Simulation summary

compound & space group & measured & method & result \\
\hline
quaternary Heusler CoFeMnSi & - & saturation moment per atom 0.8825 μB (single crystal, 50 K, magnetometry) & DFT-r2SCAN & magnetic polarization J 1.08 T; P(E$_F$) 98 % \\
Ca$_5$O$_{14}$P$_3$ & P6$_3$/m & - & DFT-r2SCAN & magnetic polarization J 0.044 T; P(E$_F$) -100 % \\
TaRuRhAl & F-43m & - & DFT-r2SCAN & magnetic polarization J 0.14 T; P(E$_F$) 31 % \\
FeMg$_2$Sc$_6$ & Amm2 & - & DFT-r2SCAN & magnetic polarization J 0.011 T; P(E$_F$) 13 % \\
VNiRuAl & F-43m & - & DFT-r2SCAN & magnetic polarization J 0.46 T; P(E$_F$) 96 % \\
Pu(HSO4)2(SO4) & P-1 & - & r²SCAN+U & magnetic polarization J 0.22 T \\
I$_6$NaTi$_2$ & C2 & - & r²SCAN+U+rVV10 & magnetic polarization J 0.11 T \\
NaNb10O18 & P21/c & - & DFT-r2SCAN & magnetic polarization J 0.033 T \\
CuF$_6$Os & P$\bar{3}$1c & - & r²SCAN+U & magnetic polarization J 0.34 T \\
F$_7$NiSr$_2$ & P2$_1$/c & - & r²SCAN+U & magnetic polarization J 0.087 T \\
SrCuPdF6 & C2 & - & r²SCAN+U & magnetic polarization J 0.26 T \\
FMnO$_4$P & P2$_1$/c & - & r²SCAN+U & magnetic polarization J 0.44 T \\
CsF$_8$Np$_2$ & C2/m & - & r²SCAN+U & magnetic polarization J 0.45 T; P(E$_F$) 100 % \\
AuCo$_4$Nb & F$\bar{4}$3m & - & DFT-r2SCAN & magnetic polarization J 0.90 T; P(E$_F$) -73 % \\
Eu$_5$Nb$_4$O$_{15}$ & P$\bar{3}$m1 & - & DFT-r2SCAN & magnetic polarization J 0.26 T; P(E$_F$) 49 % \\
Li$_2$Na$_3$O$_6$Ru & C2/m & - & DFT-r2SCAN & magnetic polarization J 0.095 T; P(E$_F$) 100 % \\